{"formula": "CsLiMgS2", "sg": "C2/m", "case": "P_S defect (5-fold site), 1 out of 12", "xc": "GW (G₀W₀@HSE06)", "remark": "doubtful", "theoretical widest gap near the Fermi level [eV]": 2.520}
{"formula": "Cs2NbSBr5", "sg": "I4mm", "case": "V_Br^0 defect (site 1 of 2), supercell of 36 atoms", "xc": "SCAN0", "remark": "doubtful", "theoretical widest gap near the Fermi level [eV]": 1.659, "theoretical gap between filled and empty levels [eV]": 1.659}
{"formula": "ZnMoO4", "sg": "P21/c", "case": "Cr substituting for Mo, 1 in 4", "xc": "MGGAC", "theoretical widest gap near the Fermi level [eV]": 3.304, "theoretical gap between filled and empty levels [eV]": 3.304, "measured": "undoped ZnMoO4 (wolframite, P2/c): band gap 3.22 eV"}
{"formula": "montroydite (mercuric oxide)", "sg": "Pnma", "case": "As_Hg defect, 1 out of 16", "xc": "HSE06", "theoretical widest gap near the Fermi level [eV]": 1.406, "theoretical gap between filled and empty levels [eV]": 0.000, "measured": "undoped HgO (Pnma): band gap 2.19 eV (powder, photoconductivity)"}
{"formula": "KNa2Au3As2", "sg": "R-3m", "xc": "r²SCAN", "theoretical widest gap near the Fermi level [eV]": 0.413, "theoretical gap between filled and empty levels [eV]": 0.413}
{"formula": "AgAlTe2", "sg": "I-42d", "xc": "SCAN+rVV10", "theoretical widest gap near the Fermi level [eV]": 1.464, "theoretical gap between filled and empty levels [eV]": 1.464, "measured": "band gap 2.2 eV (chalcopyrite)"}
{"formula": "Cd2STe", "sg": "R3m", "xc": "HSE06", "theoretical widest gap near the Fermi level [eV]": 0.755, "theoretical gap between filled and empty levels [eV]": 0.755}
{"formula": "Mg2TeCl2", "sg": "R-3m", "case": "Sb_Te defect, 7.69% Sb-doped", "xc": "r²SCAN+rVV10", "theoretical widest gap near the Fermi level [eV]": 1.479, "theoretical gap between filled and empty levels [eV]": 0.000}
{"formula": "2H-MoTe2", "sg": "P63/mmc", "xc": "HSE06", "theoretical widest gap near the Fermi level [eV]": 1.178, "theoretical gap between filled and empty levels [eV]": 1.178, "measured": "band gap 1.0 eV (single crystal, resistivity versus temperature)"}
{"formula": "InGa2As3", "sg": "P1", "case": "Pb_In defect, 1 out of 6", "xc": "HSE06", "theoretical widest gap near the Fermi level [eV]": 0.546, "theoretical gap between filled and empty levels [eV]": 0.000}
{"formula": "Mg2Al2S2Se3", "case": "two-dimensional crystal", "xc": "HSE06", "theoretical widest gap near the Fermi level [eV]": 2.489, "theoretical gap between filled and empty levels [eV]": 2.489}
{"formula": "orthorhombic zinc silicon nitride", "xc": "BEEF-vdW", "theoretical widest gap near the Fermi level [eV]": 3.544, "theoretical gap between filled and empty levels [eV]": 3.544}